PBE+D3(BJ) run on Cl4 N2 P1 Sb1 in Cm finished: ρ = 2.714 g/cm³, mean nearest-neighbour (NN) spacing = 1.928 Å, lattice constant a = 6.632 Å, b lattice parameter = 11.41 Å, length of lattice vector c = 5.213 Å, lattice parameter β (conventional cell) = 90.79 degrees
rVV10 run on Hf5 N6 Ti1 in P4/mmm finished: DOS near EF (about ±0.4 eV) = 0.336 states/eV per atom
hybrid DFT (HSE06) run on O6 Pb2 Sn1 Ti1 in P4/mmm finished: theoretical direct band gap = 3.045 eV
PBE+U run on Ca4 Cr6 O13 in I-43m finished: formation energy per atom = -2.33 eV atom⁻¹
DFT (r2SCAN) run on scheelite hafnium germanate finished: atomic volume = 10.3 A^3/atom; vs expt.: volume 10.34 Å³/atom (diffraction)
MS2 run on cubic perovskite BaCrO3 in Pm-3m (remark: not the ground state) finished: theoretical energy band gap = 0.00 eV
MACE-MPA-0 (machine-learned potential) run on ZrSiO in P4/nmm finished: elastic tensor component C44 = 107.7 GPa, Hill-averaged Poisson ratio = 0.277, speed of sound (longitudinal, polycrystalline) = 8.013 km s⁻¹, transverse acoustic velocity vT in polycrystalline form = 4.453 km s⁻¹, ΘD (elastic) = 622.5 K
vdW-DF run on As1 In2 N1 in P-4m2 finished: atomic volume = 23.7 A^3/atom
PET-OMat-S (machine-learned potential) run on WC-type niobium nitride, at 12 GPa finished: lowest zone-centre optic mode frequency (negative when imaginary) = 552.3 cm⁻¹
DFT (r2SCAN) run on Hg4 S1 Se1 Te2 in P3m1 finished: lattice constant a = 4.471 Å, length of lattice vector c = 29.29 Å, ρ = 7.655 g/cm³, mean nearest-neighbour (NN) spacing = 2.704 Å
r2SCAN+rVV10 run on germanium monoxide (GeO) in P4/nmm, at 0.5 GPa finished: theoretical direct band gap = 2.192 eV
CHGNet 0.3.0 (machine-learned potential) run on C3 Sc1 Zr2 in I4/mmm, +4.5% biaxial strain in the (110) plane finished: atomic volume = 13.8 A^3/atom
DFT (PBE) run on Hf2 N5 Nb2 Zr1 in I4mm, +1.6% biaxial strain in the (100) plane finished: length of lattice vector c = 22.97 Å, ρ = 10.03 g/cm³, mean nearest-neighbour (NN) spacing = 2.247 Å, minimum first-shell distance around N = 2.230 Å, maximum first-shell bond length around nitrogen = 2.396 Å, (100) out-of-plane strain = -1.107 %
DFT (PBEsol) run on Br1 C2 Y3 in P-3m1, -1.5% biaxial strain in the (0001) plane finished: atomic volume = 18.5 A^3/atom
DFT (PBEsol) run on Al3 Ga1 O6 in R-3, -2% biaxial strain in the (0001) plane finished: lattice constant a = 4.751 Å, length of lattice vector c = 14.05 Å, ρ = 4.476 g/cm³, mean nearest-neighbour (NN) spacing = 1.845 Å, minimum first-shell distance around Al = 1.821 Å, maximum first-shell bond length around aluminum = 1.986 Å
DFT-LDA run on tin disulfide (SnS2), ultrathin sheet, +1.5% biaxial strain in its plane (remark: without LO-TO splitting) finished: ω_max(Γ) = 350 cm⁻¹
PBE0@PBE run on Ge1 O8 Si2 Zr1 in P3, at 4 GPa finished: theoretical energy band gap = 7.35 eV
GW (G₀W₀@PBE) run on C2 Si1 Zr1 in P63mc, -3% biaxial strain in the (0001) plane finished: theoretical energy band gap = 0.99 eV
DFT (r2SCAN) run on Zn4TeSSe2 in P3m1 finished: CBM effective mass = 0.15 m_e
DFT (PBEsol) run on Hf1 Mo1 O8 W2 in P2/m finished: formation energy per atom = -2.29 eV atom⁻¹
r2SCAN+D3(BJ) run on Al1 B3 N4 in Imm2, at 4.5 GPa finished: maximum first-shell bond length around nitrogen = 1.556 Å, (V − V0)/V0 = -9.191 %
RPBE run on S5 Ta2 in Pmm2 finished: theoretical energy band gap = 0.00 eV
DFT (PBE) run on Al3 Ga2 Sb5 in Cm finished: hole eff. mass (directional harmonic avg.) = 0.095 m_e
DFT (PBE) run on Mg2 O3 Zn1 in P-3m1 finished: atomic volume = 9.8 A^3/atom